We ran PET-OMat-S (machine-learned potential) on orthorhombic AgAu2CuSn2 (Cmcm) (under biaxial strain of -1.2% in the (001) plane) and found that its average volume per atom is 19.7 Å³ per atom.

When orthorhombic BaO6SnTi2 (Amm2) is calculated with DFT-PBEsol, the average volume per atom is 12.7 Å³ per atom.

When SnSi2CGe2 (P3m1) is calculated with DFT-r2SCAN, the average volume per atom is 19.6 Å³ per atom.

We ran DFT-r2SCAN on rock-salt PbSe (Fm-3m) and found that its average volume per atom is 29.2 Å³ per atom. As measured, it has a volume of 28.45 Å³/atom (120 K, diffraction).

We ran PET-OMAD-S (machine-learned potential) on Cd3Hg3S5Se (P3m1) and found that its average volume per atom is 25.6 Å³ per atom.

When NiIrCu (I4mm) (at 3 GPa) is calculated with PET-OMAD-S (machine-learned potential), the average volume per atom is 11.9 Å³ per atom.

We ran rev-vdW-DF2 on orthorhombic AlB7P8 (Pmm2) (under an applied pressure of 1 GPa) and found that its average volume per atom is 16.3 Å³ per atom.

When tetragonal Nd2O2Sb (I4/mmm) is calculated with DFT-PBE, the average volume per atom is 21.6 Å³ per atom.

When trigonal CoNi2Si6 (P-3m1) is calculated with DFT-PBE, the average volume per atom is 13.1 Å³ per atom.

We ran bond-order (force field) on Cd2SeTe (R3m) and found that its average volume per atom is 30.7 Å³ per atom.

When α-quartz O2Si (P3_221) is calculated with rigid-ion Morse (force field), the average volume per atom is 12.7 Å³ per atom. In the lab, it shows a volume of 12.55 Å³/atom (diffraction).

When tetragonal Cl6Pb2Sr (I4/mmm) is calculated with DFT-r2SCAN, the average volume per atom is 32.8 Å³ per atom.

We ran SevenNet-l3i5 (machine-learned potential) on tetragonal Co5PtTi4 (P4/mmm) (under biaxial strain of +1% in the (001) plane) and found that its average volume per atom is 13.3 Å³ per atom.

We ran rev-vdW-DF2 on 1T-Se2Sn (P-3m1) (under biaxial strain of -3% in the (0001) plane) and found that its average volume per atom is 26.2 Å³ per atom. Experimentally, unstrained Se2Sn (P-3m1) has a volume of 25.64 Å³/atom (diffraction).

We ran DFT (LDA) on trigonal HfS6Sn2 (P-3m1) and found that its average volume per atom is 21.4 Å³ per atom.

We ran DFT-PBE on monoclinic Ge4Ni2PdPt (Pm) (-3% strain applied along the [001] axis) and found that its average volume per atom is 15.2 Å³ per atom.